Computed values

formula; symmetry; system; observed; method; remark; result
Heusler Ni2MnSn; -; -0.8% (111) biaxial strain; unstrained Ni2MnSn (L21, Fm-3m): saturation moment per atom 1.05 μB (spontaneous magnetisation at 4.2 or 5 K); BLYP; -; net moment 0.97 μB/atom
silica; P6222; -; volume 13.23 Å³/atom (diffraction); SevenNet-0+D3(BJ) (machine-learned potential); -; volume 13.8 Å³/atom
B3NPAs; P3m1; -; -; revTPSS; doubtful: it includes the strain energy of another functional's geometry; energy of formation 0.00 eV/atom
B2 MnV; -; -; -; r²SCAN; -; "density of states within about 0.2 eV of the Fermi level 0.268 states/eV per atom; mean Fermi velocity 5.845 10⁵ m/s"
Mn3Fe8Co; R32; -2.25% uniaxial strain along [1-100]; -; MEAM (force field); -; volume 11.8 Å³/atom
Ga5P2As3; I-4m2; uniaxial strain ε = +0.5% along [100]; -; PBE; -; mean electron mass 0.04 m_e
GeSi2O6; C2; constrained to the SnSi2O6 lattice; -; HSE06@PBE; -; computed smallest direct gap 6.262 eV
Ca2ZrSnO6; Pmm2; -; -; rigid-ion Morse (force field); -; bulk modulus 150 GPa
KSn2Br5; I4/mcm; -; -; r²SCAN; -; "density 4.326 g/cm³; mean distance to the nearest neighbour 2.889 Å; lattice constant a 8.407 Å; lattice constant c 14.68 Å; mean distance from the Br site to its first shell of neighbours 2.917 Å"
NbZr2O6; P-3m1; -; -; PBEsol; -; computed band gap 0.00 eV
calcium magnesium silicide; Pnma; uniaxial strain ε = +0.8% along [001]; unstrained CaMgSi (Pnma): band gap 0.26 eV (photoemission); HSE06; doubtful: the step to a band edge, which was taken from another method's bands, may not hold here; computed band gap 0.30 eV
CsW2S6; Fd-3m; -; -; PBE; -; volume 27.9 Å³/atom
Si5C4Sn; R3m; at 20 GPa; -; GFN1-xTB (tight binding); -; volume 11.5 Å³/atom
L10 CuNi; -; -; -; PBEsol; -; lowest optical phonon at the zone centre (negative if imaginary) 199.8 cm⁻¹
B2PSb; R3m; -; -; GLLB-SC; -; hole mass (harmonic mean over directions) 0.257 m_e
AlCu; Pmmn; +2.4% (010) biaxial strain; -; r²SCAN; without LO-TO splitting; top optical phonon 341 cm-1